DFT results

MnSn<sub>2</sub> (manganese distannide) (I4/mcm) by r²SCAN → volume 21.1 Å³/atom; vs measured: volume 19.94 Å³/atom (157 K, diffraction)
UCsSe<sub>2</sub> (R-3m) by r²SCAN+rVV10 → volume 33.6 Å³/atom
Bi1 Hf2 Ir2 Sb1 (Pm) by r²SCAN → volume 21.4 Å³/atom
GdRh2In (P4/mmm) by r²SCAN → volume 18.1 Å³/atom
SnPdSe (P2<sub>1</sub>3) by r²SCAN → volume 21.1 Å³/atom
Sc2ZnSe (Cmcm) by r²SCAN → volume 19.9 Å³/atom
HfEr<sub>2</sub>Cs<sub>2</sub>Te<sub>6</sub> (C2/m) by r²SCAN+rVV10 → volume 39.3 Å³/atom
Ge1 Si1 Sr1 Zn2 (I4mm) by r²SCAN → volume 19.6 Å³/atom
K3TlCu2F9 (C2) by r²SCAN+U → volume 15.1 Å³/atom
GaAg<sub>6</sub>Mg<sub>3</sub> (P2<sub>1</sub>/m) by r²SCAN → volume 17.5 Å³/atom
C<sub>14</sub>H<sub>14</sub>ClNO<sub>5</sub> (P2<sub>1</sub>) by r²SCAN+rVV10 → volume 9.6 Å³/atom
KPuSn2Br8 (P2/m) by r²SCAN+rVV10 → volume 35.6 Å³/atom
Gd2VZnAs2O2 (P-4m2) by r²SCAN → volume 17.6 Å³/atom
PdCuZn3 (Pnma) by r²SCAN → volume 13.4 Å³/atom
K2Sc2ZrS6 (C2/m) by r²SCAN+rVV10 → volume 24.4 Å³/atom
HfCdK<sub>2</sub>Te<sub>4</sub> (P2/m) by r²SCAN+rVV10 → volume 32.7 Å³/atom
Sr3Ni2As4 (C2/m) by r²SCAN → volume 22.5 Å³/atom
GdHICl (P-3m1) by r²SCAN+rVV10 → volume 23.4 Å³/atom
Ga<sub>2</sub>Pd<sub>4</sub>LaCa<sub>2</sub> (C2/m) by r²SCAN → volume 21.2 Å³/atom
SnCa<sub>5</sub>Te<sub>6</sub> (C2/m) by r²SCAN+rVV10 → volume 32.1 Å³/atom
Rh<sub>4</sub>InSe<sub>8</sub> (F-43m) by r²SCAN → volume 22.9 Å³/atom
BiPdSr (Pnma) by r²SCAN+rVV10 → volume 26.0 Å³/atom
NaHg2O2I (P6222) by r²SCAN → volume 21.8 Å³/atom; vs measured: volume 21.50 Å³/atom (diffraction)
SrZrNi10 (Pmmm) by r²SCAN → volume 13.3 Å³/atom
Ga<sub>2</sub>AuRbBr<sub>8</sub> (P-3) by r²SCAN+rVV10 → volume 30.9 Å³/atom
B6 Cr2 Sm1 (Immm) by r²SCAN → volume 9.4 Å³/atom
Ag<sub>2</sub>Mg (I4/mmm) by r²SCAN → volume 17.7 Å³/atom
Fe<sub>2</sub>MnBr<sub>8</sub> (C2/m) by r²SCAN+U+rVV10 → volume 30.2 Å³/atom
C<sub>20</sub>H<sub>28</sub>NiS<sub>6</sub> (P-1) by r²SCAN+rVV10 → volume 9.8 Å³/atom
ZrCuTe<sub>2</sub> (P2<sub>1</sub>/m) by r²SCAN+rVV10 → volume 24.7 Å³/atom
Co<sub>2</sub>Ba<sub>4</sub>S<sub>4</sub>I<sub>5</sub> (I4/m) by r²SCAN+rVV10 → volume 32.1 Å³/atom
YPd2Zn2 (I4/mmm) by r²SCAN → volume 18.0 Å³/atom